| Formula | Symmetry | System | Method | Remark | Average volume per atom [A^3/atom] | lab value |
|---|---|---|---|---|---|---|
| monoclinic Zn2Ga2N2SO | Pm | - | MS1 | - | 13.5 | - |
| orthorhombic La4GePTe2 | Imma | Imma ordering, 46% unlike pairs | MACE-MPA-0 (machine-learned potential) | - | 31.8 | - |
| In3Ga4Sb3As4 | R3m | at 4.5 GPa | DFT-PBEsol | - | 25.7 | - |
| rhombohedral Zr2AuGa3 | R-3m | - | PET-MAD-S 1.6 (machine-learned potential) | - | 17.3 | - |
| orthorhombic ReCr5 | Cmmm | - | DFT-PBEsol | - | 11.8 | - |
| triclinic C34H42N6NiS4 | P-1 | under 3 GPa pressure | HSE06+D3(BJ) | doubtful: the cell isn't fully relaxed | 8.4 | C34H42N6NiS4 (P-1) at ambient pressure: volume = 10.96 Å³/atom (296 K, diffraction) |
| orthorhombic ZrV2C | Cmcm | (010) in-plane biaxial strain of +1.2% | PET-OMat-S (machine-learned potential) | - | 13.1 | - |
| Nb3SnS6 | P6322 | - | MACE-MPA-0 (machine-learned potential) | - | 21.7 | - |
| SnMoSe3Te | Pm | - | r2SCAN+rVV10 | - | 25.0 | - |
| trigonal Rb2Sn2SbBi | P3m1 | - | DFT-PBEsol | - | 38.9 | - |
| orthorhombic Ir4CuNi3 | Fmm2 | - | DFT-PBEsol | - | 12.6 | - |
| rhombohedral Ba2PtCu | R3m | (0001) in-plane biaxial strain of -0.75% | HISS | - | 37.6 | - |
| tetragonal WIr5Al4 | P4/mmm | - | DFT-PBEsol | - | 13.6 | - |
| tetragonal Hf2Rh2Zn | P4/mbm | - | PET-OMat-S (machine-learned potential) | - | 17.9 | - |
| chalcopyrite AgGaS2 | - | +2% [100] uniaxial strain | WC | - | 21.4 | unstrained AgGaS2 (I-42d): volume = 21.15 Å³/atom (diffraction) |
| hexagonal NbCu3Al2 | P63/mmc | - | GAM | - | 14.1 | - |
| LuCuO2 | R-3m | - | DFT-PBEsol | - | 14.4 | - |
| monoclinic Co2Ir2CuRu2 | Pm | - | DFT-r2SCAN | - | 13.0 | - |
| tetragonal CdSn2Te3 | I4/mmm | - | DFT-PBEsol | - | 29.6 | - |
| tetragonal Ba2YAuO6 | P4/mmm | P4/mmm ordering, 67% unlike pairs | DFT-PBEsol | - | 14.8 | - |
| Mo6Al7 | R-3m | - | DFT-PBEsol | - | 14.6 | - |
| tetragonal Zr3RuZn2 | I4/mmm | I4/mmm ordering, 67% unlike pairs | DFT-r2SCAN | - | 18.1 | - |
| orthorhombic ZrZnSnAl | Pmmm | - | DFT (LDA) | - | 17.7 | - |
| orthorhombic Rh2NiCuAl4 | Amm2 | under 20 GPa pressure | DFT-PBEsol | - | 11.7 | - |
| ZrMnIrGe | F-43m | - | MS2 | - | 14.7 | - |
| trigonal SiSb4S7 | P-3m1 | - | r2SCAN+rVV10 | - | 23.1 | - |
| KInI3 | R3 | - | DFT (LDA) | - | 40.2 | - |
| orthorhombic Sc2IrCrO8 | Cmmm | - | DFT-r2SCAN | - | 11.2 | - |
| monoclinic ordered Mg0.25Hg0.75Se | C2/m | - | SG4 | - | 23.1 | - |
| trigonal ordered Cd0.125Zn0.875O | P3m1 | (11-20) in-plane biaxial strain of -2% | MACE-MPA-0 (machine-learned potential) | - | 12.7 | - |
| cubic CaAlBr6 | Fm-3m | - | r2SCAN-L | - | 37.5 | - |
| rhombohedral CaNi4Ga3 | R-3m | - | MACE-MPA-0 (machine-learned potential) | - | 15.3 | - |